DFT results

TaVS₅ in Pm | SCAN | DOS within ~0.2 eV of E_F 0.405 states/eV per atom | maximum local spin moment 1.145 μB
Cs₂PtCl₃F₃ in Fmm2 | r2SCAN+D3(BJ)+SOC | calculated lowest direct bandgap 2.183 eV
tin disulfide, nanosheet, isotropic in-plane strain of +1.5% | HSE06@PBE | calculated energy band gap 2.5 eV
PbBi in C2/m, -1.6% (001) biaxial strain | PBE (remark: doubtful) | strain-induced change in total energy 0.038 meV/atom
silica in Ama2, +2% biaxial (100) strain at constant perpendicular cell length | GLLB-SC | average electron effective mass 0.60 m_e [observed: SiO2 (amorphous): electron mass = 0.5 m_e (film, tunnelling effective mass, thermally grown thin oxide, Fowler-Nordheim tunnelling)]
In₄YSc₃N₈ in P3m1, -1% (112̄0) biaxial strain | r2SCAN | a 3.587 Å | lattice parameter c 21.69 Å | mass density 5.406 g/cm3 | average nearest-neighbor distance 2.133 Å | minimum distance from Y to its nearest neighbors 2.184 Å | maximum first-shell bond length around yttrium 2.318 Å
PdIrSi in P6̄2m | PBEsol | mass density 12.93 g/cm3 | average nearest-neighbor distance 2.413 Å | a 6.273 Å | lattice parameter c 3.693 Å | Ir-site bond length averaged over the 4 nearest neighbours 2.410 Å
PbGe₄Se₂Te₃ in Cm | PBEsol | mass density 6.740 g/cm3 | average nearest-neighbor distance 2.769 Å | a 7.300 Å | lattice constant b 4.126 Å | lattice parameter c 17.13 Å | conventional-cell β 97.54 deg
CaMnSSe in Cm, -0.8% uniaxial strain along [100] | PBE | magnetic moment per atom 0.0 μB/atom
silver | SCC-DFTB (tight binding) | volume 19 Å³ per atom [observed: volume = 17.05 Å³/atom (293 K, diffraction)]
alpha-ferric oxide, ↑↓↑↓ spin stacking of (101̄0) planes | WC (remark: doubtful: it includes the strain energy of another functional's geometry) | ΔE relative to the FM-initialized calculation -389.1 meV per Fe atom
SrBaMn₂O₅ in Pmmm | revPBE | magnetic moment per atom 0.8 μB/atom
Ca5Ga2As6 in Pbam, +2.4% biaxial strain in the (100) plane, other dimensions held | r2SCAN | strain-induced change in total energy 11.08 meV/atom | average of the two in-plane principal stresses (tension taken as positive) 3.025 GPa
rhodium | PBEsol | DOS within ~0.2 eV of E_F 1.263 states/eV per atom | average Fermi velocity 6.238 10⁵ m/s | modulus of rigidity (Hill average) 175.4 GPa | Hill Young's modulus E_H 439.7 GPa | elastic stiffness coefficient c11 471.6 GPa | elastic stiffness coefficient c12 209.6 GPa [observed: shear modulus = 149.9 GPa, Young's modulus = 372 GPa (298 K), C11 = 412.6 GPa (single crystal, 300 K), C12 = 194 GPa (fcc, 300 K)]
MgCd₂SSe₂ in Imm2, -2.4% (001) biaxial strain | PET-OMAD-S (machine-learned potential) | strain-induced change in total energy 3.993 meV/atom | average of the two in-plane principal stresses (tension taken as positive) -1.060 GPa
zinc-blende cadmium sulfide | PBE (remark: doubtful) | static dielectric constant 10 [observed: CdS (P63mc): static permittivity = 8.9 (300 K)]
ordered Ga₀.₅Al₀.₅ in Pm3̄m | PBEsol | DOS within ~0.2 eV of E_F 0.402 states/eV per atom | average Fermi velocity 16.16 10⁵ m/s | energy relative to the Cm phase 56.94 meV/atom
Ta₃VO₁₀ in Pm, at 5 GPa | PBEsol | maximum first-shell bond length around vanadium 2.021 Å | (V − V_0)/V_0 -2.356 %
WS3 in P6/mmm | PBE | heat of formation -0.1 eV/atom
SnWSe₄ in P2/m | PBE | DOS within ~0.2 eV of E_F 0.384 states/eV per atom
ordered Sc₂Te₁.₅Se₁.₅, nanosheet | LAK | electron affinity (EA) 4.7 eV
4H-tin diselenide | LDA | elastic stiffness coefficient c44 13.25 GPa
yttrium tantalate in P4̄m2 | PW91 (remark: doubtful) | average electron effective mass 0.70 m_e
Sr2TiSnO6 in P4/mmm, on the lattice of Ba2TiSnO6 | PBEsol | average nearest-neighbor distance 2.154 Å | Sr-site bond length averaged over the 12 nearest neighbours 2.863 Å